{"formula": "Cu3Sn", "sg": "No. 139", "xc": "DFT-PBEsol", "volume [Å³ per atom]": 13.9, "lab value": "Cu3Sn (Cmcm): volume 14.27 Å³/atom (293 K, diffraction)"}
{"formula": "LaCoIr4", "sg": "No. 65", "case": "at 10 gigapascals", "xc": "DFT-PBEsol", "volume [Å³ per atom]": 16.0}
{"formula": "Mg3Y3RhCuZn", "sg": "P-62c", "xc": "DFT (r2SCAN)", "volume [Å³ per atom]": 21.4}
{"formula": "B-type Sc2O3", "sg": "C2/m", "xc": "r2SCAN+D3(BJ)", "volume [Å³ per atom]": 11.0, "lab value": "Sc2O3 (Ia-3): volume 11.80 Å³/atom (diffraction)"}